First-principles data

RPBE + defect scattering theory predicts that off-center P on Zr's site in ZrSi2 (Cmcm) (remark: not checked against measurements) has a direction-averaged residual resistivity per atomic percent in the dilute limit of 31.6 μΩ cm per at.%.
r2SCAN+rVV10 predicts that substoichiometric polar Pca2_1 Hf₀.₂₅Zr₀.₇₅O₂ with uncompensated oxygen vacancies occupying 6.25% of the O sublattice (stress-free, one quasi-random Zr24Hf8O60 cell) has a ρ of 7.096 g/cm³ and an effective polar optical phonon frequency of 316 cm-1.
rev-vdW-DF2 predicts that the reaction Ni(tmeda)Cl2* → Ni(tmeda)Cl* + Cl* on Ni/Si-terminated NiSi(111) (tmeda: tetramethylethylenediamine) (remark: this method missed its lab check; it probably has a faster way to split; further bonds break past the saddle) has a barrier height from the adsorbed reactant to the transition state of 0.11 eV and a transition-state energy referenced to the vapor-phase reactant of -2.10 eV.
r2SCAN predicts that the C54 TiSi2(001) / 3.4 N atoms per nm² / C54 TiSi2(001) junction (listed from the bottom up, close-packed rows parallel, with a the shortest axis and c the longest) (remark: an idealized interface) has a mean Bader charge of the interlayer's N atoms of -2.22 e, a min. N-Si interatomic distance, d_min of 1.74 angstrom and a min. N-Ti interatomic distance, d_min of 1.95 angstrom.
ωB97M-V//r2SCAN+rVV10 predicts that the reaction N-H* + Ru(EtCp)2 → N-Ru(EtCp)* + EtCpH (Ru(EtCp)2 = bis(ethylcyclopentadienyl)ruthenium) on amorphous Si₂N₂O surface terminated with 1.7 NH₂, 3.4 OH and 3.4 NH groups per nm² (1.18 nm² cell) (remark: not checked against measurements; its edge-sharing tetrahedra may be unusually reactive; one patch of a glass that a learned potential made; the slab has a lower form) has a reaction energy with the products still adsorbed, referenced to the separated reactants of 0.81 eV, a reaction energy including product desorption, relative to the separated reactants of 2.61 eV, an overall reaction energy, separated reactants to separated products (annealed surface) of 2.13 eV and a product desorption energy of 1.80 eV.
transition-state theory on HSE06-D3(BJ)//r2SCAN+rVV10 gives the reaction O-H* + HfCp2Cl2 → O-Hf(C5H5)2Cl* + HCl (HfCp2Cl2 = dichlorobis(cyclopentadienyl)hafnium) on OH- and NH-terminated β-Si₃N₄(0001) (6.0 OH/nm², 6.0 NH/nm²) (1.50 nm² cell, gas at 10 Pa) (remark: r2SCAN+rVV10 missed its lab check on sticking probabilities; the saddle may be that of another motion; the slab has a lower form) a log10 of the net turnover frequency in s⁻¹ at 150 °C, neglecting competing reactions of -1.0, a log10 of the net turnover frequency in s⁻¹ at 250 °C, neglecting competing reactions of -1.0, a log10 of the net turnover frequency in s⁻¹ at 350 °C, neglecting competing reactions of -1.0 and a log10 of the net turnover frequency in s⁻¹ at 450 °C, neglecting competing reactions of -1.0.
LAK on r2SCAN geometries predicts that an In atom (bonded to 6 O; to 5 O without the defect; 3.67 Å from the defect) at interstitial H (charge -1; as H on metal; nearest metals In at 1.9 Å, In at 2.0 Å, In at 2.2 Å, Zn at 2.9 Å and In at 3.5 Å) in a-In–Ga–Zn–O with cation ratio In:Ga:Zn = 5:1:6 (remark: such values missed their lab check, which had only other elements; a learned potential made the glass; usually not the lowest form at this charge; includes a lasting rearrangement of the glass) has a ¹¹⁵In NMR quadrupolar coupling parameter C_Q of -127 MHz.
PBE0-D3(BJ)//ωB97X-D3(BJ) predicts that dissociative electron attachment to gas-phase RhI(CO)₃ yielding I⁻ and Rh(CO)₃ (remark: not checked against measurements) has a minimum energy thermochemically required for the reaction at 0 K of -0.24 eV.
Experiment gives PdSbS (P213) a = 6.185 Å. r2SCAN gives ullmannite-type PdSbS (P2₁3, No. 198) an a-axis length of 6.243 angstrom.
HSE06 on r2SCAN geometries gives an O atom (neighbours Ga at 1.84 Å (which has 4 O), In at 2.06 Å (5 O), In at 2.15 Å (4 O); 3.1 Å from the defect) at an O vacancy (charge +1; the missing O was bonded to 2 In and 1 Ga; nearest metals In at 2.0 Å, In at 2.2 Å, Ga at 2.8 Å, Zn at 3.8 Å and Zn at 4.0 Å) in amorphous InGaZnO4 of low density (5.53 g/cm³) (remark: not checked against measurements; a learned potential made the glass; this form is never the stable one in HSE06) a ¹⁷O Fermi contact term of -73.2 MHz, a ¹⁷O HFC tensor principal value of least magnitude of -59.8 MHz, a principal ¹⁷O hyperfine coupling constant of intermediate magnitude of -60.0 MHz and a ¹⁷O hyperfine principal value (largest in magnitude) of -99.8 MHz.
r2SCAN on r2SCAN+rVV10 geometries predicts that one Ne atom in reduced-density amorphous SiO₂ (at one cell's lowest site, centred 3 Å from the nearest atom of the undisturbed glass, closest contact Ne to O 3.01 Å) (remark: not checked against measurements; the glass is a bond-switching model) has an incorporation energy E_inc (free-gas reference, negative means bound) of -0.06 eV.
one-shot HSE06 on r2SCAN+rVV10 orbitals and geometries predicts that a substrate-free Hf₀.₅Zr₀.₅O₂ film 4 cation layers thick, cut parallel to the (112) plane of the tetragonal P42/nmc crystal (indexed on a 3.6 × 3.6 × 5.2 Å cell, Hf and Zr in alternate planes, bare) (remark: not checked against measurements; the film left that phase as it relaxed, and what it became depends on the search) has a slab energy in excess of the bulk crystal divided by the total area of both surfaces of 1.325 J/m² and a ΔE vs. bulk monoclinic (P21/c) of 884.3 meV per cation.
B2GP-PLYP-D3(BJ)//ωB97X-D3(BJ) predicts that Mo(O)H⁻ formation by electron attachment to gas-phase MoO₂H with loss of a neutral oxygen atom (remark: not checked against measurements; a ground state's spin is unsure) has a minimum energy thermochemically required for the reaction at 0 K of 5.66 eV.
r2SCAN predicts that a freestanding 0.75-nm-thick (001)-oriented thin film of titanium monosilicide (Pnma, No. 62) (12 atomic layers, both faces Si/Ti-terminated and cut 1.13 Å above the next Si/Ti layer) has a Fermi-level DOS per atom of 0.570 states/(eV atom).
r2SCAN predicts that a P_{C}-V_{C} pair in 4H-carborundum (4H polytype, charge -1, on the C site with 4 Si at 1.88 to 1.90 Å) has a Bader charge of one Si atom 2.1 Å from the defect center of 2.66 e, a q_Bader(Si) averaged over 2 atoms 2.2 Å from the defect center of 2.65 e, a Bader charge of one Si atom 2.3 Å from the defect center of 1.50 e, a q_Bader(C) averaged over 2 atoms 3.0 Å from the defect center of -2.59 e, a q_Bader(C) averaged over 2 atoms 3.1 Å from the defect center of -2.75 e and a q_Bader(C) averaged over 5 atoms 3.2 Å from the defect center of -2.73 e.
r2SCAN predicts that a Zn atom (bonded to 4 O; 2.49 Å from the defect) at interstitial H (charge +1; as a hydroxyl; nearest metals Zn at 2.5 Å, Zn at 2.5 Å, Zn at 2.6 Å, Zn at 2.7 Å and Ga at 3.2 Å) in a-In–Ga–Zn–O with cation ratio In:Ga:Zn = 1:1:4 (remark: not checked against measurements; a learned potential made the glass; without the cell's charged background, about 0.2 eV higher per unit of positive charge; with the core hole its sign may differ) has a ΔE_B(Zn 1s, initial state) with respect to the pristine-film Zn average of -0.11 eV and an initial-state Zn 1s core-level shift (CLS) from the same atom's binding energy in the pristine structure of 0.30 eV.
RPBE//rev-vdW-DF2 predicts that the reaction AlI* → Al* + I* on Mo(110) (remark: this method puts whole depositions too far uphill) has a reaction energy for separately adsorbed reactants and products of -0.48 eV.
LDA gives rs-Al₀.₆₇Sc₀.₃₃N doped with 2.08 cation% Mg and 2.08 anion% O (stress-free, one quasi-random Al31Sc16MgN47O cell) (remark: not checked against measurements) an a-axis lattice parameter of 4.181 angstrom.
PBEsol on r2SCAN geometries predicts that the (111) coherent twin boundary in indium monoantimonide (F4̄3m, No. 216) (a rotation twin) (remark: not checked against measurements) has a planar fault energy of 17.0 mJ/m².
r2SCAN on r2SCAN+rVV10 geometries gives a C atom (in C7H9Ru; bonded to 3 C and Ru) of the adsorbed product of the step O-H* + Ru(EtCp)2 → O-Ru(EtCp)* + EtCpH on α-Al₂O₃ (0001) (hydroxylated, bridging OH: 15.3 nm⁻²) (coverage 0.73 per nm²) (remark: the product may have lower forms) a ground-state q_Bader(C) of -0.08 e, a QTAIM charge of C in the presence of the core hole, including the hole's charge of -1.17 e and a ΔN_Bader of the adsorbate (core-hole state minus ground state, overestimates charge transfer) of 0.22.
HSE06 on r2SCAN+rVV10 geometries predicts that wurtzite AlN with Sr on 4.17% of the cation sites and Sn on 4.17% of the cation sites (stress-free, one quasi-random Al44Sr2Sn2N48 cell, uniform polarization reversal through the layered hexagonal structure) (remark: not checked against measurements) has a polarization switching barrier of 267.2 meV per formula unit.
ωB97M-V//ωB97X-D3(BJ) gives gaseous IrO(OH)2⁻ (singlet, anion of: dihydroxooxoiridium) (remark: a ground state's spin is unsure) an E_el(S = 1) − E_el(S = 0) of 0.12 eV.
HSE06 on r2SCAN geometries gives an O atom (of a hydroxyl; neighbours Ga at 1.99 Å (which has 5 O), In at 2.23 Å (4 O), In at 2.33 Å (6 O); H at 1.033 Å; 1.03 Å from the defect) at an O vacancy holding two H (charge +2; as one H on metal and a hydroxyl; the missing O was bonded to 3 In and 1 Zn; nearest metals In at 1.9 Å, In at 2.3 Å, Zn at 2.6 Å, In at 2.8 Å and In at 3.4 Å) in a-In–Ga–Zn–O with cation ratio In:Ga:Zn = 10:1:1 (remark: such values missed their lab check; a learned potential made the glass; the sign means little, as η is near 1) a ¹⁷O quadrupolar coupling constant C_Q of 2.42 MHz and a quadrupolar asymmetry parameter η_Q of 0.81.
PBEsol ΔSCF on r2SCAN geometries gives Ta on Sn's site next to a vacancy of Sn in rutile SnO2 (P42/mnm) (charge -3, atom: O with 2 Sn at 1.92 to 1.95 Å, 2.2 Å from the defect) (remark: such values missed their lab check) a ΔE_B(O 1s) relative to the perfect crystal of -2.45 eV.